Calculated properties

Calculations on Mn1 O3 Tl2 (C2/c) with r²SCAN+U yield a largest local moment of 2.61 μB, a spontaneous magnetization of 0.00 T and a FM stabilisation energy against the most favourable competing order of -56 meV per magnetic atom.

Calculations on Br5 Mn1 Ru1 (C2/m) with r²SCAN+U+rVV10 yield a largest local moment of 4.49 μB, a spontaneous magnetization of 0.25 T and a FM stabilisation energy against the most favourable competing order of 2 meV per magnetic atom.

With r²SCAN+rVV10, we obtain for Ba1 Fe2 S3 (Cmcm) a largest local moment of 3.04 μB, a spontaneous magnetization of 0.00 T and a FM stabilisation energy against the most favourable competing order of -195 meV per magnetic atom. In the lab, it shows an ordered moment of 1.29 μB (orthorhombic Cmcm spin ladder, for Fe, neutron diffraction).

With r²SCAN+U, we obtain for Ca2Mn5O8 (I4/mmm) a largest local moment of 4.29 μB and a FM stabilisation energy against the most favourable competing order of -31 meV per magnetic atom.

Calculations on MnCoAs (P-62m) with r2SCAN yield a largest local moment of 3.67 μB, a spontaneous magnetization of 1.27 T, an abs((N_↑ − N_↓)/(N_↑ + N_↓)) at E_F of 5 % and a FM stabilisation energy against the most favourable competing order of 11 meV per magnetic atom.

Calculations on Br1 F1 Mn1 (Pmn21) with r²SCAN+U+rVV10 yield a largest local moment of 4.26 μB, a spontaneous magnetization of 0.00 T and a FM stabilisation energy against the most favourable competing order of -11.1 meV per magnetic atom.

Calculations on Cr1 Fe1 O5 Si1 (C2/c) with r²SCAN+U yield a largest local moment of 4.01 μB, a spontaneous magnetization of 0.26 T and a FM stabilisation energy against the most favourable competing order of -95.7 meV per magnetic atom.

With r²SCAN+U, we obtain for MnFe(BO3)(CO3) (P2/c) a largest local moment of 4.20 μB, a spontaneous magnetization of 0.00 T and a FM stabilisation energy against the most favourable competing order of -78 meV per magnetic atom.

Calculations on Ni1 O10 U3 (P-1) with r²SCAN+U yield a largest local moment of 1.69 μB, a spontaneous magnetization of 0.00 T and a FM stabilisation energy against the most favourable competing order of -1 meV per magnetic atom.

With r²SCAN+U, we obtain for Ca5 Mn4 O10 (C2/m) a largest local moment of 4.10 μB, a spontaneous magnetization of 0.00 T and a FM stabilisation energy against the most favourable competing order of -16.4 meV per magnetic atom.

With r²SCAN+U, we obtain for F6 Fe1 Sr1 (C2/m) a largest local moment of 3.27 μB and a spontaneous magnetization of 0.45 T.

With r2SCAN, we obtain for F11 Na1 Pb2 Pd1 (Cm) a largest local moment of 1.34 μB, a spontaneous magnetization of 0.00 T and a FM stabilisation energy against the most favourable competing order of -40 meV per magnetic atom.

With r2SCAN, we obtain for Fe1 O2 Tl1 (R32) a largest local moment of 3.49 μB, a spontaneous magnetization of 0.00 T and a FM stabilisation energy against the most favourable competing order of -450 meV per magnetic atom.

Calculations on L12 CoNi3 (Pm-3m) with r2SCAN yield a largest local moment of 1.95 μB, a spontaneous magnetization of 1.12 T, an abs((N_↑ − N_↓)/(N_↑ + N_↓)) at E_F of 77 % and a FM stabilisation energy against the most favourable competing order of 82.7 meV per magnetic atom. As measured, CoNi3 (alloy, Fm-3m) has an ordered moment of 1.9 μB (for Co, neutron diffuse scattering). As measured, CoNi3 (Fm-3m) has a saturation moment per atom of 0.9 μB (extrapolated to 0 K and infinite field, magnetic induction).

With r2SCAN, we obtain for Ce1 Ni5 Sn3 (Cmcm) a largest local moment of 0.95 μB, a spontaneous magnetization of 0.00 T, an abs((N_↑ − N_↓)/(N_↑ + N_↓)) at E_F of 0.0 % and a FM stabilisation energy against the most favourable competing order of -31 meV per magnetic atom.

With r2SCAN, we obtain for H4 Mg1 V1 (P4/mmm) a largest local moment of 1.13 μB, a spontaneous magnetization of 0.00 T, an abs((N_↑ − N_↓)/(N_↑ + N_↓)) at E_F of 0.0 % and a FM stabilisation energy against the most favourable competing order of -30 meV per magnetic atom.